{"compound": "TiNbV2N4", "space_group": "#156", "method": "GGA-PBE", "average DOS within approximately ±0.2 eV of the Fermi level [states/eV per atom]": 0.486}
{"compound": "MoSi3C4", "space_group": "#8", "system": "-3% uniaxial strain parallel to [001]", "method": "GGA-PBE", "volume [Å^3/atom]": 11.0}
{"compound": "LaYAl2O6", "space_group": "#155", "system": "(0001)-plane biaxial strain: -0.5%", "method": "HSE06@PBE", "computed minimum vertical band gap [eV]": 6.711}
{"compound": "Ti2ZrSnO8", "space_group": "#82", "system": "+1.2% uniaxial strain parallel to [001]", "method": "GGA-PBEsol", "hole effective mass m_h* harmonically averaged over directions [mₑ]": 2.916, "elastic strain energy [meV atom⁻¹]": 0.842, "uniaxial normal stress (compression negative) [GPa]": 2.425}
{"compound": "Ba", "space_group": "Im-3m", "method": "PET-OMAD-S (machine-learned potential)", "bulk modulus B [GPa]": 7, "experiment": "bulk modulus 10.5 GPa"}
{"compound": "ScBiAl2O6", "space_group": "#164", "method": "rSCAN", "electron effective mass [mₑ]": 0.46}
{"compound": "FeCo2NiB4", "space_group": "Pm", "system": "+1% uniaxial strain along [010]", "method": "GGA-PBEsol", "unit cell dimension a [Å]": 3.893, "cell length b [Å]": 3.078, "c-axis lattice parameter [Å]": 5.082, "calculated density [g/cm^3]": 7.517, "mean NN distance [Å]": 1.950, "minimum distance from Co to its nearest neighbors [Å]": 2.028}
{"compound": "LaLuO3", "space_group": "#12", "system": "+0.75% uniaxial strain parallel to [010]", "method": "GGA-PBE", "maximum first-shell Lu–neighbour separation r_max [Å]": 2.241, "mean lateral strain ε_lat [%]": -0.249}
{"compound": "Ta2NbMoCo8", "space_group": "#156", "system": "+0.8% uniaxial strain parallel to [0001]", "method": "GGA-PBE", "mean lateral strain ε_lat [%]": -0.220}
{"compound": "Sn5SiGe6", "space_group": "P3m1", "system": "-1% biaxial strain in the (11-20) plane", "method": "GGA-PBEsol", "unit cell dimension a [Å]": 4.239, "c-axis lattice parameter [Å]": 20.63, "calculated density [g/cm^3]": 5.423, "mean NN distance [Å]": 2.520, "minimum distance from Sn to its nearest neighbors [Å]": 2.607, "maximum first-shell Sn–neighbour separation r_max [Å]": 2.801}
{"compound": "LaGdO2Se", "space_group": "#156", "method": "HSE", "maximum atom-resolved spin moment [μB]": 6.855}
{"compound": "EuGe2-type BaSi2", "method": "PET-OMat-S (machine-learned potential)", "Hill shear modulus [GPa]": 29.67, "E_VRH [GPa]": 74.03, "second-order elastic constant C11 [GPa]": 93.87, "second-order elastic constant C12 [GPa]": 30.82, "second-order elastic constant C13 [GPa]": 35.63, "second-order elastic constant C33 [GPa]": 58.10}
{"compound": "NiGe2", "space_group": "#164", "method": "MACE-MPA-0 (machine-learned potential)", "bulk modulus B [GPa]": 85}
{"compound": "BaCaZr2O6", "space_group": "#121", "method": "r²SCANh", "computed E_g [eV]": 5.15}
{"compound": "In2GaAlO6", "space_group": "#146", "method": "GGA-PBEsol", "computed E_g [eV]": 2.04}
{"compound": "Al2NP", "space_group": "#160", "system": "-1.5% uniaxial strain parallel to [0001]", "method": "PET-OMat-S+D3(BJ) (machine-learned potential)", "lowest zone-center optical phonon frequency (negative if imaginary) [cm-1]": 148.2}
{"compound": "ordered Ge0.25Si0.75O2", "space_group": "#47", "method": "HSE06@PBE", "computed E_g [eV]": 5.98}
{"compound": "MoSTe", "space_group": "#216", "method": "GGA-PBE", "average DOS within approximately ±0.4 eV of the Fermi level [states/eV per atom]": 0.655}
{"compound": "spinel CdIn2O4", "system": "-3% biaxial strain parallel to (110), zero out-of-plane strain", "method": "GGA-PBE", "elastic strain energy [meV atom⁻¹]": 25.07, "mean in-plane stress σ_∥ (positive = tensile) [GPa]": -9.771}
{"compound": "HfZrO4", "space_group": "Pc", "system": "+0.8% biaxial strain in the (001) plane", "method": "PET-OMAD-S (machine-learned potential)", "volume [Å^3/atom]": 11.2}
{"compound": "Cs2CuAlBr6", "space_group": "#225", "method": "GGA-PBE", "heat of formation [eV atom⁻¹]": -1.25}
{"compound": "t-Te", "method": "PBE+SOC", "computed E_g [eV]": 0.00, "experiment": "band gap 0.33 eV"}
{"compound": "RbK2MnO3", "space_group": "#12", "method": "PBE+U", "unit cell dimension a [Å]": 7.228, "cell length b [Å]": 11.18, "c-axis lattice parameter [Å]": 6.921, "conventional unit-cell parameter β [degrees]": 101.5}
{"compound": "HfNbN2", "space_group": "#166", "method": "GGA-PBE", "calculated density [g/cm^3]": 11.06, "mean NN distance [Å]": 2.229, "unit cell dimension a [Å]": 3.167, "c-axis lattice parameter [Å]": 15.52, "mean bond length between the Hf site and its 6 nearest neighbours [Å]": 2.219}
{"compound": "MgAl2SnO6", "space_group": "P-3m1", "method": "PBE+D3(BJ)", "calculated density [g/cm^3]": 4.317, "mean NN distance [Å]": 1.890, "unit cell dimension a [Å]": 3.100, "c-axis lattice parameter [Å]": 13.54, "mean bond length between the Mg site and its 6 nearest neighbours [Å]": 2.100}
{"compound": "TaVRe", "space_group": "Imma", "method": "GGA-PBEsol", "volume [Å^3/atom]": 15.3}
{"compound": "Sn2CO", "space_group": "#166", "method": "GGA-PBE", "lowest zone-center optical phonon frequency (negative if imaginary) [cm-1]": -291.2}
{"compound": "InGaN2", "space_group": "P3m1", "method": "r²SCAN", "unit cell dimension a [Å]": 3.365, "c-axis lattice parameter [Å]": 5.509, "calculated density [g/cm^3]": 6.533, "mean NN distance [Å]": 1.998}
{"compound": "Sc2GaAl3N6", "space_group": "Cm", "method": "SevenNet-l3i5 (machine-learned potential)", "heat of formation [eV atom⁻¹]": -1.29}
{"compound": "Ta2WMoAl12", "space_group": "#47", "method": "LDA", "remark": "doubtful", "average DOS within approximately ±0.4 eV of the Fermi level [states/eV per atom]": 0.375}
{"compound": "ordered Zr0.25Ti0.75N", "space_group": "#166", "system": "(0001)-plane biaxial strain: -1.6%", "method": "GGA-PBEsol", "volume [Å^3/atom]": 9.7}
{"compound": "SmCo9Si2", "space_group": "I41/amd", "method": "GGA-PBE", "volume [Å^3/atom]": 12.3, "experiment": "volume 12.49 Å³/atom (diffraction)"}